Calculated properties

## BaNi2P2 in I4/mmm
PBE results
ΔHf: -0.79 eV/atom

## LaAlO3 in I4/mcm, neutral Al vacancy defect, 40 atoms/cell
PBE results
average outward movement of the atoms coordinating the defect site: 0.124 Å
greatest distance moved by any host atom: 0.169 Å

## thortveitite-type In2Si2O7 (110) surface, film thickness 15.6 Å
PBEsol results
average nearest-neighbor distance ⟨dNN⟩: 1.726 Å
vertical distance between the film's topmost and bottommost nuclei: 14.73 Å
minimum interatomic distance: 1.618 Å

## alpha-Sn in Fd-3m
r2SCAN results
Poisson's ratio νH in the Hill approximation: 0.255
polycrystalline P-wave velocity: 3.706 km/s
isotropic aggregate VS: 2.125 km/s
elastic-constant Debye temperature TD: 214.1 K
experiment: Debye temperature 210 K (gray); Sn (I41/amd): longitudinal speed of sound 3.32 km/s (293 K, isotropic solid), transverse speed of sound 1594 m/s (293 K); Sn (beta (white tin), I41/amd): Poisson's ratio 0.33

## β-GaS in P63/mmc, neutral Ga vacancy defect, supercell size: 32 atoms, chemical potential limit: Ga-rich
PBEsol+D3(BJ) results
remark: doubtful: it includes the strain energy of another functional's geometry
ΔEf: 3.67 eV

## CaCdF4 in Pmmn
PBEsol+D3 results
ΔHf: -3.21 eV/atom

## CsSbO2 in C2/c, (001) surface, 4.7 Å film
PBEsol results
E_vac − E_VBM: 4.40 eV

## InN in F-43m
PBEsol results
incompressibility: 135 GPa
experiment: InN (wurtzite, P63mc): bulk modulus 139 GPa (from measured elastic constants)

## W2S3Se in P3m1, neutral W antisite on the Se site, 24 atoms/cell
rev-vdW-DF2 results
total spin magnetic moment of the cell: 1.998 μB
largest local magnetic moment (spin contribution): 1.236 μB

## Sr3SeTe2 in P-6m2, neutral Sr vacancy defect (next to 3 Se and 3 Te), 24-atom cell, μi = μi(pure element)
PET-OMat-S+D3(BJ) (machine-learned potential) results
ΔEf: 5.71 eV

## CaCN2 in R-3m
MACE-MPA-0 (machine-learned potential) results
mean atomic volume: 15.1 Å3/atom
experiment: volume 14.54 Å³/atom (diffraction)

## CoSbS in P213, P substituting for S, 1 in 16
SevenNet-l3i5 (machine-learned potential) results
substitution energy E_sub: 0.07 eV

## AuSb2GaTe5 in P3m1, neutral Au vacancy defect, 36 atoms/cell
rVV10 results
average outward movement of the atoms coordinating the defect site: 0.018 Å
greatest distance moved by any host atom: 0.196 Å

## LiSbBr4 in R-3m, neutral Br vacancy defect (next to 3 Li), 24 atoms/cell
LDA results
remark: doubtful: the moment doesn't fit the electron count, so bands are partly filled on this k-mesh
total spin magnetic moment of the cell: 0.554 μB
largest local magnetic moment (spin contribution): 0.109 μB

## MoReS2Te2 in Imm2
PBEsol results
density of states within about 0.4 eV of the Fermi energy: 0.418 states/eV per atom

## PtPdGe2 (010) surface in Pmn21, film thickness 11.6 Å
PBEsol results
computed VBM–CBM gap: 0.00 eV

## NbS2 in P63/mmc, neutral Nb vacancy defect, supercell size: 24 atoms, chemical potential limit: Nb-rich
PET-OMat-S (machine-learned potential) results
remark: doubtful: it includes the strain energy of another functional's geometry
ΔEf: 5.71 eV

## Y2Sc2AlPN4 (010) surface in Imm2, film thickness 9.1 Å
SCAN results
computed VBM–CBM gap: 0.00 eV

## La3VO6 in P-62m
HSEsol results
computed VBM–CBM gap: 2.04 eV

## TiIrO4 (010) surface in P21/c, film thickness 7.3 Å
MACE-MPA-0 (machine-learned potential) results
E_surf: 1.17 J/m^2

## Si5GeN8 in Pm, neutral Si vacancy defect (site 3 of 5), 28 atoms/cell
PBEsol results
remark: doubtful: the moment doesn't fit the electron count, so bands are partly filled on this k-mesh
total spin magnetic moment of the cell: 3.828 μB
largest local magnetic moment (spin contribution): 0.630 μB

## Na4AgCl5 in Immm, S at the Cl position (site 2 of 3), substitution level 1/15
PET-OMat-S+D3(BJ) (machine-learned potential) results
substitution energy E_sub: 2.43 eV

## ZrSe2 in Pca21, (100) surface, 10.0 Å film
HSE06@PBE results
E_vac − E_VBM: 4.41 eV
experiment: ZrSe2 (P-3m1): ionisation energy 6.12 eV (single crystal, (001) face, photoemission)

## SnPbSSe in P3m1
PBEsol results
mean atomic volume: 26.7 Å3/atom

## YTh3 (111) surface in Pm-3m, film thickness 11.5 Å
PBEsol results
density of states within about 0.2 eV of the Fermi energy: 1.363 states/eV per atom

## rutile (TiO2), (001)-oriented surface, film thickness 4.4 Å
PBEsol results
conduction band minimum below the vacuum level: 3.85 eV
experiment: TiO2 (rutile, P42/mnm): electron affinity 3.9 eV (approximate)

## orthorhombic GeSe, free-standing 2D crystal, 2L
SCAN results
me*: 0.16 m0

## W2Mo3 in C2/m, (100) surface, 19.4 Å film
LDA results
computed VBM–CBM gap: 0.00 eV

## SnGeSi4N8 in Pm, neutral Si vacancy defect (site 4 of 4), 28-atom cell, μi = μi(pure element)
LDA results
remark: doubtful: it includes the strain energy of another functional's geometry
ΔEf: 11.59 eV

## MoReS3Se in Pm, Cl substituting for S (site 3 of 6), 8.33% Cl
rev-vdW-DF2 results
remark: doubtful: the cells may differ in a second way, such as a distortion that only some of them made, so their differences needn't come from the stated change
density of states within about 0.4 eV of the Fermi energy: 0.348 states/eV per atom

## Ca2Mg3In in R-3m, Sn at the Mg position, substitution level 1/12
PET-MAD-S 1.6 (machine-learned potential) results
substitution energy E_sub: -1.01 eV

## LiNH2O3 in P21/c
HSE06@PBE results
computed lowest direct band-gap energy E_dir: 4.757 eV